DFT results

According to DFT (PBE), YScGa2N4 [Cm] (at 3 GPa) has an a-axis length of 10.47 angstrom, a b-axis lattice constant of 3.135 angstrom, a unit cell dimension c of 5.685 angstrom, a calculated density of 5.892 g/cc, an average distance from each atom to its closest neighbor of 2.112 angstrom and a shortest N–neighbor distance in the first coordination shell of 1.989 angstrom.
At the DFT (PBEsol) level, TaV2MoS6 [R3] (remark: doubtful) shows a DOS within ~0.2 eV of E_F of 0.620 states/eV per atom, a near-E_F spin polarization of 15.10 % and a highest spin magnetic moment among all atomic sites of 1.523 μ_B.
According to DFT (PBEsol), IrAl2 [#123] has a V/N of 17.0 Å³ per atom.
At the PW91+SOC level, TiRb3F7 [#127] shows a calculated min. direct gap of 3.128 eV.
According to PBE+D3(BJ), PtPdSe2 [#12] has a calculated density of 10.01 g/cc, an average distance from each atom to its closest neighbor of 2.439 angstrom, an a-axis length of 12.74 angstrom, a b-axis lattice constant of 3.743 angstrom, a unit cell dimension c of 6.486 angstrom and a lattice parameter β (conventional cell) of 99.66 °.
Measurements on ZnTe (F-43m) at ambient pressure find a volume of 28.08 Å³/atom (diffraction). According to DFT (PBE), ZnTe (at 2 GPa) has a V/N of 28.3 Å³ per atom.
Experiment gives unstrained GaAs (F-43m) a volume of 22.59 Å³/atom (diffraction). At the DFT (PBE) level, GaAs (+3% uniaxial strain along [110]) shows a V/N of 24.4 Å³ per atom.
At the DFT (PBEsol) level, NaCl-type ScS (+4.5% biaxial strain in the (111) plane, other dimensions held) shows a DOS within ~0.2 eV of E_F of 0.563 states/eV per atom, an average Fermi velocity of 6.764 10⁵ m/s, an energy difference ΔE with respect to the unstrained lattice of 46.92 meV/atom and a half-trace of the in-plane stress tensor (compression negative) of 9.061 GPa.
According to DFT (PBE), Mn2GaSi [Pmn21] (spins alternating (100) planes) has a DOS within ~0.2 eV of E_F of 0.767 states/eV per atom, a highest spin magnetic moment among all atomic sites of 1.749 μ_B and an energy relative to the FM-initialized state of 37.07 meV per Mn atom.
When SiO2 (phase not stated) is measured, the band gap is 9.0 eV (300 K). According to HSE06@PBE, low cristobalite (SiO2) has a calculated bandgap of 7.33 eV.
According to DFT (PBE), ScTlCaN2 [#160] (remark: doubtful) has an average electron effective mass of 2.08 m₀.
Experimentally, unstrained TiO2 (phase not stated) has a Debye temperature of 781 K (298 K, from elastic constants, sound velocities). Experimentally, unstrained TiO2 (rutile, P42/mnm) has a shear modulus of 111 GPa, a Young's modulus of 283 GPa (ceramic), a Poisson's ratio of 0.28, a longitudinal speed of sound of 9.253 km/s (single crystal, 298 K, Hill average from single-crystal constants, ultrasonic pulse) and a transverse speed of sound of 5.138 km/s (single crystal, 298 K, Hill average from single-crystal constants, ultrasonic pulse). According to rigid-ion Morse (force field), TiO2 [#60] (on the lattice of GeO2) has a Hill shear modulus of 158.2 GPa, a Young's modulus (Voigt–Reuss–Hill average) of 413.3 GPa, a VRH Poisson's ratio of 0.306, a longitudinal wave speed c_L in a polycrystal of 10.95 km s⁻¹, a transverse sound velocity v_t of the polycrystalline aggregate of 5.784 km s⁻¹ and a Debye temperature from elastic constants of 913.7 K.
When AlAu2Mn (Fm-3m) is measured, the saturation moment per atom is 0.775 μB. At the rSCAN level, AlAu2Mn [#225] shows a magnetic moment per atom of 1.02 μB/atom.
According to r2SCAN meta-GGA, CoRu5NbTa [#71] (+3% uniaxial strain along [100]) has a V/N of 14.3 Å³ per atom.
At the GFN1-xTB (tight binding) level, ordered WS0.5Se1.5 [#156] shows a V/N of 18.3 Å³ per atom.
At the TPSS level, Sn2CuAu [#164] (-2.4% uniaxial strain along [0001]) shows a DOS within ~0.2 eV of E_F of 0.314 states/eV per atom and an average Fermi velocity of 11.70 10⁵ m/s.
At the DFT (PBEsol) level, TiGeSi2N4O2 [#1] (-1% uniaxial strain along [010]) shows an a-axis length of 5.076 angstrom, a b-axis lattice constant of 5.435 angstrom, a unit cell dimension c of 5.518 angstrom, a calculated density of 3.248 g/cc, an average distance from each atom to its closest neighbor of 1.710 angstrom and a shortest Ti–neighbor distance in the first coordination shell of 1.807 angstrom.
At the PW91 level, SiC [#156] (remark: doubtful: it includes the strain energy of another functional's geometry) shows an energy difference ΔE with respect to the P63mc phase of 0.97 meV/atom.
At the DFT (PBEsol) level, ordered Sn0.25Si0.75 [#51] shows a DOS within ~0.2 eV of E_F of 0.152 states/eV per atom.
According to RPBE, LaTiNO2 [Pmma] has an average electron effective mass of 0.47 m₀.
At the r2SCAN+rVV10 level, MoCrS4 [P-6m2] shows a min. optical phonon freq. at Γ (imag. as negative) of 32.90 cm^-1.
At the DFT (PBEsol) level, InScAl2N4 [#160] shows a V/N of 10.1 Å³ per atom.
According to r2SCAN meta-GGA, Li4GeCO6 [#5] has a V/N of 9.8 Å³ per atom.
According to DFT (PBE), HfRu2IrO8 [C2/m] (+2.4% uniaxial strain along [100]) has a distance from Ir to its farthest first-shell neighbor of 2.041 angstrom and a strain averaged over the two transverse directions of -0.964 %.